{"formula": "CdHgZn2Se4", "sg": "Pm", "xc": "MACE-MPA-0 (machine-learned potential)", "energy relative to the composition-weighted average of CdZnSe2 and HgZnSe2 in their R3m forms [meV/atom]": 0.367}
{"formula": "MgZn3Te4", "sg": "P-43m", "xc": "PBE+D3", "V/N [Å³/atom]": 30.3}
{"formula": "ZrTiSe4", "sg": "Cmmm", "xc": "PBE", "calculated E_gap [eV]": 0.00}
{"formula": "Ni2SiGe(010) slab", "sg": "Pmc2_1", "case": "11.5 Å thick film", "xc": "PBE", "work function [eV]": 4.36}
{"formula": "Y2GaInN4", "sg": "R-3m", "case": "v_{In}[0], 32 atoms per supercell, pure elements as reference", "xc": "r²SCAN", "E_f [eV]": 5.97}
{"formula": "delafossite PdCoO2(10-10) slab", "case": "6.6 Å thick film", "xc": "PBEsol", "remark": "doubtful: it includes the strain energy of another functional's geometry", "E_surf [J m-2]": 2.02}
{"formula": "GaGeTe", "sg": "R-3m", "case": "sheet, 2 layers", "xc": "HSE06", "electron affinity [eV]": 3.81}
{"formula": "HfZr2MoB8", "sg": "Pmmm", "case": "v_{B}[0] (site 1 of 2), 24 atoms per supercell, pure elements as reference", "xc": "RPBE", "remark": "doubtful: it includes the strain energy of another functional's geometry", "E_f [eV]": 1.72}
{"formula": "W3GeSi5", "sg": "Fmm2", "case": "v_{Si}[0] (next to 1 Ge, 4 Si and 5 W), 27 atoms per supercell, pure elements as reference", "xc": "PBE", "remark": "doubtful: it includes the strain energy of another functional's geometry", "E_f [eV]": 2.36}
{"formula": "TaNbC2(11-20) slab", "sg": "P-6m2", "case": "9.1 Å thick film", "xc": "PBE", "DOS within ~0.2 eV of EF [states/eV per atom]": 0.549}
{"formula": "IrSi(001) slab", "sg": "P2_13", "case": "9.5 Å thick film", "xc": "r2SCAN+rVV10", "work function [eV]": 4.78, "measured": "IrSi (Pnma): work function = 5.08 eV (photoemission in UHV)"}
{"formula": "Bi6Te6SeS2", "case": "sheet", "xc": "LDA", "E_vac − E_VBM [eV]": 5.69}
{"formula": "Ba3SrS4", "sg": "Pm-3m", "xc": "PBE", "a-axis length [Å]": 6.365}
{"formula": "Ga3AlAs4", "sg": "P3m1", "case": "Hg_{Al}, substituted fraction x = 1/4", "xc": "PBE", "a-axis length [Å]": 4.070, "c lattice constant [Å]": 13.49, "average distance from the dopant site to its 4 nearest neighbors [Å]": 2.629, "relative variation of the volume per atom [%]": 1.305}
{"formula": "TiTaRu2", "sg": "P4/mmm", "case": "Nb_{Ti}, substituted fraction x = 1/8", "xc": "revTPSS", "DOS within ~0.4 eV of EF [states/eV per atom]": 1.014}
{"formula": "SnGe(10-10) slab", "sg": "P-3m1", "case": "d_slab = 11.1 Å, hydrogen termination", "xc": "PBE", "work function [eV]": 4.30}
{"formula": "cubic perovskite CsCdBr3", "xc": "PET-OMat-S (machine-learned potential)", "Hill shear modulus [GPa]": 11.49, "modulus of elasticity (Hill average) [GPa]": 29.93, "elastic modulus C11 [GPa]": 44.40, "elastic modulus C12 [GPa]": 15.60, "elastic modulus C44 [GPa]": 9.88, "ν (Hill average)": 0.302, "measured": "CsCdBr3 (P63/mmc): shear modulus = 4.5 GPa (G44 = G55, approximate)"}
{"formula": "Cr2Si2TeS5", "case": "sheet", "xc": "LDA", "remark": "not the ground state", "largest atomic spin magnetic moment [Bohr magnetons]": 3.310}
{"formula": "Ti3CN2", "sg": "P-3m1", "case": "Hf_{Ti} (next to 3 C and 3 N), substituted fraction x = 1/12", "xc": "LDA", "remark": "doubtful: it includes the strain energy of another functional's geometry", "ΔE_sub [eV]": 0.32}
{"formula": "AlN", "case": "C_{N}, substituted fraction x = 1/18", "xc": "PBE+D3", "net magnetic moment of the simulation cell (spin only) [Bohr magnetons]": 1, "largest atomic spin magnetic moment [Bohr magnetons]": 0.176}
{"formula": "Zr2NbMoN4", "sg": "Pmm2", "case": "Pb_{Nb}, substituted fraction x = 1/4", "xc": "r2SCAN+rVV10", "DOS within ~0.4 eV of EF [states/eV per atom]": 0.333}
{"formula": "NaAlGe", "sg": "P4/nmm", "xc": "PBEsol", "formation enthalpy [eV per atom]": -0.19}
{"formula": "B6P5N", "sg": "P31m", "xc": "PBEsol+D3", "direction-averaged hole mass mh (harmonic mean) [mₑ]": 0.386}
{"formula": "ScInN2", "sg": "Pmmn", "xc": "PET-OMat-S+D3(BJ) (machine-learned potential)", "formation enthalpy [eV per atom]": -0.97}
{"formula": "NaLi3B4O8", "sg": "P1", "xc": "PBEsol", "average distance between Na and its 4 nearest neighbours [Å]": 2.203}
{"formula": "HfMoSi", "sg": "Pnma", "xc": "PBEsol", "a-axis length [Å]": 6.912, "lattice parameter b [Å]": 3.461, "c lattice constant [Å]": 8.138, "calculated density [g/cm^3]": 10.32, "average nearest-neighbour interatomic distance [Å]": 2.568, "shortest nearest-neighbor distance [Å]": 2.496}
{"formula": "Ti2TaWSi4", "sg": "Pmm2", "xc": "PBEsol", "V/N [Å³/atom]": 14.8}
{"formula": "W3MoSi8", "sg": "Cmmm", "xc": "PBE", "remark": "without LO-TO splitting", "ω_max(Γ) [cm-1]": 433}
{"formula": "ferrite (Fe)", "case": "(111) surface, 5.7 Å thick film", "xc": "PBE", "work function [eV]": 3.95, "measured": "work function = 4.3 eV (single crystal, (111) face)"}
{"formula": "InN(10-10) slab", "case": "6.2 Å thick film", "xc": "PBE", "E_surf [J m-2]": 1.10}
{"formula": "In2Ga2AsP3", "sg": "R3m", "case": "v_{As}[0], 32 atoms per supercell, pure elements as reference", "xc": "PBE+D3(BJ)", "remark": "doubtful: it includes the strain energy of another functional's geometry", "E_f [eV]": 2.09}
{"formula": "InGa3Al2P6", "sg": "Pmm2", "case": "v_{P}[0] (site 3 of 4), 24 atoms/cell", "xc": "PBEsol", "remark": "doubtful: the moment doesn't fit the electron count, so bands are partly filled on this k-mesh", "calculated E_LUMO − E_HOMO [eV]": 0.000}